Calculated properties

Q: What does OFR2, Reuss's bound, as under hydrostatic pressure give for bismuthinite (Bi2S3)?
A: The compression modulus is 30 GPa.
In the lab, Bi2S3 (Pnma) shows a bulk modulus of 38.9 GPa (powder, pressure-volume equation of state).